First-principles data

Calculations on NaCl-type magnesium selenide with the RPA on formation and cohesion (on r2SCAN's orbitals) yield a RPA atomization energy per atom of 3.40 eV/atom and a ΔEf^RPA of -1.53 eV/atom. Experiment gives MgSe (Fm-3m) a formation enthalpy of -272 kJ/mol (NaCl type (B1), 298 K). Experiment gives MgSe (phase not stated) a cohesive energy of 662 kJ/mol (heats of formation). Calculations on Ni2SrAs2 (I4/mmm) with the RPA on formation and cohesion (on r2SCAN's orbitals) yield a RPA atomization energy per atom of 3.81 eV/atom. With the RPA on formation and cohesion (on r2SCAN's orbitals), we obtain for Pd3Si (I4/mcm) a RPA atomization energy per atom of 4.31 eV/atom and a ΔEf^RPA of -0.51 eV/atom. In experiments on Pd3Si (Pnma), the formation enthalpy is -252.3 kJ/mol. With the RPA on formation and cohesion (on r2SCAN's orbitals), we obtain for Al2Co (Fddd) a RPA atomization energy per atom of 3.94 eV/atom. With the RPA on formation and cohesion (on r2SCAN's orbitals), we obtain for SrNiF6 (R-3) a RPA atomization energy per atom of 3.77 eV/atom and a ΔEf^RPA of -2.50 eV/atom. With the RPA on formation and cohesion (on r2SCAN's orbitals), we obtain for SrC2 (C2/m) a RPA atomization energy per atom of 5.49 eV/atom and a ΔEf^RPA of -0.24 eV/atom. Experimentally, SrC2 (tetragonal, I4/mmm) has a formation enthalpy of -84.5 kJ/mol (298 K). With the RPA on formation and cohesion (on r2SCAN's orbitals), we obtain for Nb2Zr3Ge3 (P63/mcm) a RPA atomization energy per atom of 6.22 eV/atom. Calculations on In4TlNa (Immm) with the RPA on formation and cohesion (on r2SCAN's orbitals) yield a RPA atomization energy per atom of 2.25 eV/atom. Calculations on zinc-blende GaP (F-43m) with the RPA on formation and cohesion (on r2SCAN's orbitals) yield a RPA atomization energy per atom of 3.56 eV/atom and a ΔEf^RPA of -0.53 eV/atom. Experiment gives GaP (F-43m) a cohesive energy of 3.56 eV per atom (bulk 3D crystal) and a formation enthalpy of -100 kJ/mol (298 K, thermochemical tables). With the RPA on formation and cohesion (on r2SCAN's orbitals), we obtain for AsS2 (P21) a RPA atomization energy per atom of 2.91 eV/atom and a ΔEf^RPA of -0.15 eV/atom. Calculations on CaLiAs (Pnma) with the RPA on formation and cohesion (on r2SCAN's orbitals) yield a RPA atomization energy per atom of 3.12 eV/atom. With the RPA on formation and cohesion (on r2SCAN's orbitals), we obtain for InSc2 (P63/mmc) a RPA atomization energy per atom of 3.83 eV/atom.